Crystal, Space group, System, Functional, Remark, Result, experimental value
C3H6N10O3, P1, at p = 2 GPa, optB88-vdW, doubtful, average electron effective mass 5.09 m_0, -
ordered Co2Sn0.5Ge0.5, Pmc2_1, -, WC, -, total magnetic moment per atom 0.42 Bohr magnetons per atom, -
Ag2ZnSiO4, C2/m, -, DFT-PBEsol, -, atomic volume 11.3 A^3/atom, Ag2ZnSiO4 (Pc): volume = 12.98 Å³/atom (diffraction)
FeCo5Mg2, I4/mmm, -, DFT (LDA), -, atomic volume 11.6 A^3/atom, -
CuSnSb2 (copper tin antimonide), I-42d, under biaxial strain of -1.5% in the (001) plane, DFT (r2SCAN), -, atomic volume 29.3 A^3/atom, -
TaPtCu2 intermetallic, Pmmn, -, SevenNet-l3i5 (machine-learned potential), -, softest optical mode frequency at q = 0 (negative if unstable) 65.09 cm⁻¹, -
TaMnPt2 intermetallic, I4/mmm, -, RPA@PBEsol, doubtful: it includes the strain energy of another functional's geometry, formation energy -0.65 eV atom⁻¹, -
Ne, P63/mmc, at 1.5 GPa, r²SCAN+D3(BJ), -, atomic volume 14.4 A^3/atom, -
Ta11Cr, Cmmm, at 8 GPa, DFT (r2SCAN), -, a-axis length 4.573 Å; length of lattice vector b 13.70 Å; length of lattice vector c 6.489 Å; density ρ 16.68 g/cm^3; mean nearest-neighbour (NN) spacing 2.756 Å; shortest bond length from Cr to its first coordination sphere 2.714 Å, -
lithium cyanide, Pnma, sheared by +1.2% between the [001] and [010] axes, r²SCAN0, -, computed energy band gap 8.45 eV, -
Ir3Cu intermetallic, I4/mmm, -, MACE-MPA-0 (machine-learned potential), -, bulk modulus K 315 GPa, -
WMn2Ge, P4/mmm, -, DFT (LDA), -, elastic stiffness constant C13 197.9 GPa; elastic stiffness constant C33 477.4 GPa; elastic stiffness constant C44 87.37 GPa; Poisson's ratio (Hill) 0.332; longitudinal acoustic velocity (polycrystalline average) 5.854 km s⁻¹; shear sound speed (polycrystalline) 2.936 km s⁻¹, -
zircon-type scandium phosphate, -, -, mBJ, doubtful, harmonic mean of the directional hole effective masses 3.106 m_0, -
Ni5Si (nickel silicide), Cmmm, spin-paired calculation, TASK, -, computed energy band gap 0.00 eV, -
ordered Cd2PdGa0.5Al0.5, P-6m2, -, DFT-PBEsol, -, atomic volume 18.1 A^3/atom, -
PdNi4In intermetallic, P-6m2, -, MS-B86bl, -, D(E) averaged from about 0.2 eV below to about 0.2 eV above EF 1.087 states/eV per atom; DOS spin polarization near EF -55.56 %; largest local spin magnetic moment μ_spin 0.502 μB, -
CaAg2Si2 (calcium silver silicide), I4/mmm, under biaxial strain of -1.2% in the (100) plane, DFT (r2SCAN), -, D(E) averaged from about 0.2 eV below to about 0.2 eV above EF 0.264 states/eV per atom; ΔE vs. the undeformed cell 3.078 meV atom⁻¹; average in-plane stress (σxx + σyy)/2 (tensile > 0) -2.239 GPa, -
MgPb3S4, C2/m, "+2% biaxial strain in the (001) plane, other dimensions held", DFT (r2SCAN), -, harmonic mean of the directional hole effective masses 0.270 m_0; ΔE vs. the undeformed cell 7.259 meV atom⁻¹; average in-plane stress (σxx + σyy)/2 (tensile > 0) 2.305 GPa, -
V9O17, P-1, -, DFT (LDA), "doubtful: the cells may differ in a second way, such as a distortion that only some of them made, so their differences needn't come from the stated change", D(E) averaged from about 0.4 eV below to about 0.4 eV above EF 0.593 states/eV per atom; largest local spin magnetic moment μ_spin 1.311 μB, -
CsInMo2O8 (cesium indium molybdenum oxide), P-3m1, -, LAK, -, computed energy band gap 4.89 eV, -
C6H22F4N2Sn, P-1, -, PBEsol+D3(BJ), -, computed energy band gap 5.03 eV, -
InSnSb (indium tin antimonide), I4mm, -, DFT-PBEsol, -, density ρ 7.500 g/cm^3; mean nearest-neighbour (NN) spacing 3.200 Å; a-axis length 3.649 Å; length of lattice vector c 11.81 Å; mean Sb-site bond distance (CN = 12) 3.359 Å, -
Zr4Ir4FeCoNi2Al4, I-42m, "+4.5% biaxial strain in (001), no Poisson relaxation", DFT-PBEsol, -, total magnetic moment per atom 0.10 Bohr magnetons per atom, -
SrMgSb (strontium magnesium antimonide), I4/mmm, -, DFT-PBEsol, -, formation energy -0.76 eV atom⁻¹, -